Calculated properties

formula; symmetry; case; functional; remark; result; expt.
WMo3S4Se4; Pmm2; neutral Se-on-Mo antisite (site 1 of 3), 24-atom cell; r2SCAN50; doubtful; "calculated largest energy gap near the Fermi level 2.140 eV; calculated energy of the lowest unoccupied state relative to the highest occupied state 2.140 eV"; -
Si₃As₄; P4̄3m; -; PBE0; -; "calculated largest energy gap near the Fermi level 1.628 eV; calculated energy of the lowest unoccupied state relative to the highest occupied state 1.628 eV"; -
CaBiO₂I; Cmcm; point defect S_O, 1 in every 12 substituted; r2SCAN; -; "calculated largest energy gap near the Fermi level 3.191 eV; calculated energy of the lowest unoccupied state relative to the highest occupied state 3.191 eV"; -
bromide of Millon's base; P6₃/mmc; -; optPBE-vdW; -; "calculated largest energy gap near the Fermi level 0.931 eV; calculated energy of the lowest unoccupied state relative to the highest occupied state 0.931 eV"; -
Pb₇S₃SeTe₃; Cm; point defect Au_Pb (site 4 of 7), 1 in every 21 substituted; r2SCAN; -; "calculated largest energy gap near the Fermi level 0.498 eV; calculated energy of the lowest unoccupied state relative to the highest occupied state 0.000 eV"; -
TaMoReSe6; -; As substituting for Se (next to 1 Mo and 2 Re) in a sheet, 1 in 18; HSE06; -; "calculated largest energy gap near the Fermi level 0.819 eV; calculated energy of the lowest unoccupied state relative to the highest occupied state 0.615 eV; total spin magnetic moment of the cell 1 μ_B; largest local spin magnetic moment μ_spin 0.377 μ_B"; -
tritin tetroxide; P2₁/c; point defect Lu_Sn (3-fold site), 1 in every 12 substituted; rVV10; -; "calculated largest energy gap near the Fermi level 1.329 eV; calculated energy of the lowest unoccupied state relative to the highest occupied state 0.000 eV"; Sn3O4 (P21/c): band gap 2.61 eV (nanostructure, diffuse reflectance)
RbNa2Bi; Pmmn; As substituting for Bi, 12.5% As; CAM-B3LYP; -; "calculated largest energy gap near the Fermi level 2.362 eV; calculated energy of the lowest unoccupied state relative to the highest occupied state 2.362 eV"; -
La₃InO₆; Cmc2₁; point defect Cd_In, 1 in every 4 substituted; PBEsol; -; "calculated largest energy gap near the Fermi level 2.696 eV; calculated energy of the lowest unoccupied state relative to the highest occupied state 0.000 eV"; -
ZrSiO4; I41/amd; Pd substituting for Zr, 1 in 6; DD-r2SCANH; -; "calculated largest energy gap near the Fermi level 3.495 eV; calculated energy of the lowest unoccupied state relative to the highest occupied state 2.569 eV"; undoped ZrSiO4 (I41/amd): band gap 7.1 eV (estimate from synchrotron-excited luminescence spectra)
Ca₄IrO₆; R3̄c; point defect Zr_Ca (6-fold site), 1 in every 16 substituted; LDA; -; "calculated largest energy gap near the Fermi level 2.251 eV; calculated energy of the lowest unoccupied state relative to the highest occupied state 0.000 eV"; -
KYGeS₄; P2₁; point defect P_S (site 3 of 4), 1 in every 16 substituted; r2SCAN; -; "calculated largest energy gap near the Fermi level 1.352 eV; calculated energy of the lowest unoccupied state relative to the highest occupied state 0.714 eV"; undoped KYGeS4 (P21): band gap 3.15 eV
24R-SiC; R3m; -; B1WC; -; "calculated largest energy gap near the Fermi level 2.686 eV; calculated energy of the lowest unoccupied state relative to the highest occupied state 2.686 eV"; band gap 2.73 eV (24R, 8 K, exciton energy gap)
Ag3Bi3ZrS8; R-3m; -; HSE12; -; "calculated largest energy gap near the Fermi level 1.505 eV; calculated energy of the lowest unoccupied state relative to the highest occupied state 1.505 eV"; -
Ag₂CdSiSeTe₃; Cm; neutral point defect Te_Se, 32-atom supercell; DD-PBE0+SOC; -; "calculated largest energy gap near the Fermi level 0.749 eV; calculated energy of the lowest unoccupied state relative to the highest occupied state 0.749 eV"; -
Cs₂TeCl₄Br₂; I4/mmm; neutral point defect V_Br, 36-atom supercell; HISS; -; "calculated largest energy gap near the Fermi level 1.951 eV; calculated energy of the lowest unoccupied state relative to the highest occupied state 1.951 eV; total spin magnetic moment of the cell 1 μ_B; largest local spin magnetic moment μ_spin 0.348 μ_B"; -
sanmartinite (zinc tungstate); -; point defect Au_Zn, 1 in every 4 substituted; r2SCAN; -; "calculated largest energy gap near the Fermi level 0.981 eV; calculated energy of the lowest unoccupied state relative to the highest occupied state 0.142 eV"; -
Ba₄Ta₂O₉; P6₃/m; point defect Se_O (4-fold site), 1 in every 18 substituted; HSE06; -; "calculated largest energy gap near the Fermi level 4.333 eV; calculated energy of the lowest unoccupied state relative to the highest occupied state 4.333 eV"; -
CsSrF3; P4/mbm; neutral Cs interstitial, 30-atom cell; r2SCAN0; -; "calculated largest energy gap near the Fermi level 7.926 eV; calculated energy of the lowest unoccupied state relative to the highest occupied state 0.000 eV"; -
TlCdF2Cl; P4mm; Br substituting for Cl, 25% Br; GW (G0W0@r2SCAN); -; "calculated largest energy gap near the Fermi level 4.462 eV; calculated energy of the lowest unoccupied state relative to the highest occupied state 4.462 eV"; -
Ge₂As₂Te₅; P3̄m1; point defect Cl_Ge, 1 in every 8 substituted; HSE06; -; "calculated largest energy gap near the Fermi level 0.340 eV; calculated energy of the lowest unoccupied state relative to the highest occupied state 0.000 eV"; -
MgYGaS₄; Imma; neutral point defect Mg_Ga, 28-atom supercell; LDA; -; "calculated largest energy gap near the Fermi level 0.613 eV; calculated energy of the lowest unoccupied state relative to the highest occupied state 0.000 eV"; -
chalcopyrite CuBSe₂; -; -; r2SCAN+D3(BJ); -; "calculated largest energy gap near the Fermi level 1.683 eV; calculated energy of the lowest unoccupied state relative to the highest occupied state 1.683 eV"; -
stannite-type Cu₂HgSnTe₄; -; point defect S_Te, 1 in every 16 substituted; HSE06; -; "calculated largest energy gap near the Fermi level 0.425 eV; calculated energy of the lowest unoccupied state relative to the highest occupied state 0.425 eV"; -